Calculated properties

crystal & expt. & functional & V/N [Å^3/atom] \\
\hline
sederholmite (nickel selenide) & volume = 15.51 Å³/atom (diffraction) & MACE-MPA-0 (machine-learned potential) & 15.6 \\